Computed values

cubic K3Sb in Fm-3m, at 4 GPa by LDA → lattice parameter a 7.755 Å, calculated density 3.405 g/cm3, mean nearest-neighbor separation 3.358 Å, minimum first-shell distance around Sb 3.358 Å, maximum first-shell Sb–neighbour separation r_max 3.358 Å, relative volume variation -15.12 % [lab value: K3Sb (Fm-3m) at ambient pressure: a = 8.493 Å (powder); K3Sb (cubic, BiF3 type, Fm-3m) at ambient pressure: density = 2.59 g/cm³ (X-ray density)]
TiSi (titanium silicide) in Cmmm, orthorhombic, +2% uniaxial deformation along [001] by GGA-PBEsol → lattice parameter a 3.576 Å, unit-cell parameter b 4.110 Å, cell parameter along the c axis 3.864 Å, calculated density 4.441 g/cm3, mean nearest-neighbor separation 2.633 Å, minimum first-shell distance around Ti 2.633 Å [lab value: unstrained TiSi (FeB type, Pnma): density = 4.34 g/cm³]